## CaI2 (space group R-3m)
rVV10 results
atomic volume: 40.1 Å³ per atom

## BeCd2O3 (space group Imm2, orthorhombic), -2.4% biaxial strain in the (001) plane
DFT (PBEsol) results
atomic volume: 12.0 Å³ per atom

## CsLiSe (space group P42/mmc, tetragonal)
mBEEF results
atomic volume: 39.2 Å³ per atom

## InAl3AsP3 (space group R3m, rhombohedral)
DFT (PBEsol) results
atomic volume: 22.2 Å³ per atom

## MgAuPd2 (space group P4/mmm)
HSE06 hybrid DFT results
atomic volume: 15.9 Å³ per atom

## CrB4 (space group Immm), -1.6% uniaxial strain along [100]
DFT-LDA results
atomic volume: 7.1 Å³ per atom
measured: unstrained CrB4 (Immm): volume = 7.45 Å³/atom (diffraction)

## Hf4W (space group I4/m, tetragonal)
HSE06 hybrid DFT results
atomic volume: 21.4 Å³ per atom

## rhombohedral tungsten disulfide, at 1 GPa
GFN1-xTB (tight binding) results
remark: doubtful: it relaxed to a cell whose proportions differ from the given one's by over 8%
atomic volume: 16.7 Å³ per atom
measured: WS2 (R3m) at ambient pressure: volume = 17.74 Å³/atom (diffraction)

## Cu3P (space group Pm-3m)
rev-vdW-DF2 results
atomic volume: 21.3 Å³ per atom
measured: Cu3P (P63cm): volume = 12.61 Å³/atom (diffraction)

## Mg2ZnO3 (space group I4/mmm, tetragonal), at 8 GPa
PET-MAD-S 1.6 (machine-learned potential) results
atomic volume: 9.0 Å³ per atom

## BeS (beryllium sulfide) (space group P-3m1, trigonal), -3% biaxial strain in the (0001) plane
SevenNet-0+D3(BJ) (machine-learned potential) results
atomic volume: 15.1 Å³ per atom

## MgHg3S3Se (space group R3m, rhombohedral)
r2SCAN meta-GGA results
atomic volume: 26.0 Å³ per atom

## TaVIr6Al4 (space group I4/mmm, tetragonal)
SevenNet-0 (machine-learned potential) results
atomic volume: 14.2 Å³ per atom

## V4ZnSnC2 (space group P-6m2)
PET-MAD-S 1.6 (machine-learned potential) results
atomic volume: 12.6 Å³ per atom

## LiAgSc2Se3Te (space group P1, triclinic)
r2SCAN meta-GGA results
atomic volume: 28.6 Å³ per atom

## BaCF (space group C2/m)
DFT (PBEsol) results
atomic volume: 20.8 Å³ per atom